DFT results

NiS (P63/mmc), on the lattice of NiSe | PBEsol | elastic constant C33 159.3 GPa | elastic constant C44 -7.81 GPa
defect chalcopyrite zinc gallium selenide | PBEsol | elastic constant C33 67.11 GPa | elastic constant C44 36.36 GPa | Poisson's ratio (Hill average) 0.245 | longitudinal speed of sound in a polycrystal 3.853 km/s | transverse speed of sound in a polycrystal 2.238 km/s | elastic Debye temperature 258.0 K
dolomite-type CaB2SnO6 | PBEsol | elastic constant C33 138.2 GPa | elastic constant C44 51.11 GPa | Poisson's ratio (Hill average) 0.290 | longitudinal speed of sound in a polycrystal 7.013 km/s | transverse speed of sound in a polycrystal 3.811 km/s | elastic Debye temperature 568.7 K
MgHgSe2 (R3m) | PBEsol | elastic constant C33 72.03 GPa | elastic constant C44 12.27 GPa | Poisson's ratio (Hill average) 0.367 | longitudinal speed of sound in a polycrystal 3.432 km/s | transverse speed of sound in a polycrystal 1.575 km/s | elastic Debye temperature 175.0 K
Sc2AlN3 (P-3m1) | PBEsol | elastic constant C33 483.3 GPa | elastic constant C44 146.6 GPa | Poisson's ratio (Hill average) 0.216 | longitudinal speed of sound in a polycrystal 10.05 km/s | transverse speed of sound in a polycrystal 6.048 km/s | elastic Debye temperature 918.0 K
Zr2TaWN2 (P4mm) | PBEsol | elastic constant C33 217.1 GPa | elastic constant C44 45.42 GPa | Poisson's ratio (Hill average) 0.325 | longitudinal speed of sound in a polycrystal 4.853 km/s | transverse speed of sound in a polycrystal 2.469 km/s | elastic Debye temperature 338.2 K
β-BaZn2P2 | PBEsol | elastic constant C33 95.48 GPa | elastic constant C44 26.31 GPa | Poisson's ratio (Hill average) 0.267 | longitudinal speed of sound in a polycrystal 4.490 km/s | transverse speed of sound in a polycrystal 2.533 km/s | elastic Debye temperature 307.0 K
hexagonal diamond silicon, 4 GPa | PBEsol | elastic constant C33 233.7 GPa | elastic constant C44 46.33 GPa | Poisson's ratio (Hill average) 0.266 | longitudinal speed of sound in a polycrystal 8.900 km/s | transverse speed of sound in a polycrystal 5.022 km/s | elastic Debye temperature 620.6 K; vs experiment: Si (Fd-3m) at ambient pressure: Poisson's ratio 0.22 (298 K), longitudinal speed of sound 8.95 km/s (298 K, isotropic average from elastic moduli), transverse speed of sound 5.84 km/s (approximate, anisotropic); Si (diamond, Fd-3m) at ambient pressure: Debye temperature 650 K
wulfenite (lead(II) molybdate) | PBEsol | elastic constant C33 96.32 GPa | elastic constant C44 25.97 GPa | Poisson's ratio (Hill average) 0.341 | longitudinal speed of sound in a polycrystal 3.994 km/s | transverse speed of sound in a polycrystal 1.962 km/s | elastic Debye temperature 267.9 K; vs experiment: C33 95.2 GPa (experiment of Gabrielyan 1975), C44 26.7 GPa (experiment of Coquin 1971), Poisson's ratio 0.35, longitudinal speed of sound 3.75 km/s, transverse speed of sound 1.899 km/s (298 K, Hill average from single-crystal elastic constants, ultrasonic pulse), Debye temperature 190 K (scheelite, from elastic constants)
Pt2Ga3 (P-3m1) | PBEsol | elastic constant C33 234.4 GPa | elastic constant C44 49.17 GPa | Poisson's ratio (Hill average) 0.366 | longitudinal speed of sound in a polycrystal 4.170 km/s | transverse speed of sound in a polycrystal 1.915 km/s | elastic Debye temperature 253.5 K
CdPtF6 (R-3) | PBEsol | elastic constant C33 60.56 GPa | elastic constant C44 29.23 GPa | Poisson's ratio (Hill average) 0.279 | longitudinal speed of sound in a polycrystal 2.815 km/s | transverse speed of sound in a polycrystal 1.558 km/s | elastic Debye temperature 215.2 K
D022 titanium trialuminide | PBEsol | elastic constant C33 228.3 GPa | elastic constant C44 99.69 GPa | Poisson's ratio (Hill average) 0.175 | longitudinal speed of sound in a polycrystal 8.271 km/s | transverse speed of sound in a polycrystal 5.191 km/s | elastic Debye temperature 681.5 K; vs experiment: C33 217.5 GPa (tetragonal, single crystal), C44 92 GPa (tetragonal, single crystal), Poisson's ratio 0.16 (single crystal), Debye temperature 681 K (single crystal, 295 K, from elastic constants, ultrasonic velocities)
Na2HgO2 (I4/mmm), (001) in-plane biaxial strain of -4.5% | PBEsol | elastic constant C33 171.1 GPa | elastic constant C44 12.65 GPa | energy relative to the unstrained cell 20.60 meV/atom | mean in-plane stress, positive in tension -5.245 GPa | Poisson's ratio (Hill average) 0.320 | longitudinal speed of sound in a polycrystal 3.974 km/s
MoTi2N3 (I4/mmm) | PBEsol | elastic constant C33 674.9 GPa | elastic constant C44 97.05 GPa | Drude plasma energy (mean over directions) 7.386 eV | Drude plasma energy (in the basal plane) 8.062 eV | Drude plasma energy (along c) 5.803 eV | resistivity times mean free path, ρλ (mean over directions) 5.662 10⁻¹⁶ Ω m²
ThCr2Si2-type SrCo2Si2 | PBEsol | elastic constant C33 86.90 GPa | elastic constant C44 88.06 GPa | Poisson's ratio (Hill average) 0.193 | longitudinal speed of sound in a polycrystal 5.745 km/s | transverse speed of sound in a polycrystal 3.544 km/s | elastic Debye temperature 462.6 K
AuPd2In (P-3m1) | PBEsol | elastic constant C33 279.3 GPa | elastic constant C44 56.89 GPa | Drude plasma energy (mean over directions) 5.939 eV | Drude plasma energy (in the basal plane) 6.002 eV | Drude plasma energy (along c) 5.811 eV | resistivity times mean free path, ρλ (mean over directions) 10.97 10⁻¹⁶ Ω m²
Pt2Al3 (P-3m1) | PBEsol | elastic constant C33 314.9 GPa | elastic constant C44 81.14 GPa | Poisson's ratio (Hill average) 0.292 | longitudinal speed of sound in a polycrystal 5.274 km/s | transverse speed of sound in a polycrystal 2.860 km/s | elastic Debye temperature 378.0 K
BaAuP (P63/mmc) | PBEsol | elastic constant C33 88.19 GPa | elastic constant C44 33.93 GPa | Poisson's ratio (Hill average) 0.270 | longitudinal speed of sound in a polycrystal 3.778 km/s | transverse speed of sound in a polycrystal 2.121 km/s | elastic Debye temperature 241.1 K
ZnH2O2 (P-3m1) | PBE+D3(BJ) | elastic constant C33 71.50 GPa | elastic constant C44 26.58 GPa | Poisson's ratio (Hill average) 0.266
delafossite copper scandium oxide (R-3m) | PBEsol | elastic constant C33 392.1 GPa | elastic constant C44 18.77 GPa | Poisson's ratio (Hill average) 0.359 | longitudinal speed of sound in a polycrystal 6.736 km/s | transverse speed of sound in a polycrystal 3.159 km/s | elastic Debye temperature 454.9 K
MgCdSe2 (R3m) | PBEsol | elastic constant C33 77.47 GPa | elastic constant C44 13.02 GPa | Poisson's ratio (Hill average) 0.362 | longitudinal speed of sound in a polycrystal 3.944 km/s | transverse speed of sound in a polycrystal 1.832 km/s | elastic Debye temperature 204.3 K
2H-silver aluminum oxide | PBEsol | elastic constant C33 499.0 GPa | elastic constant C44 20.10 GPa | Poisson's ratio (Hill average) 0.333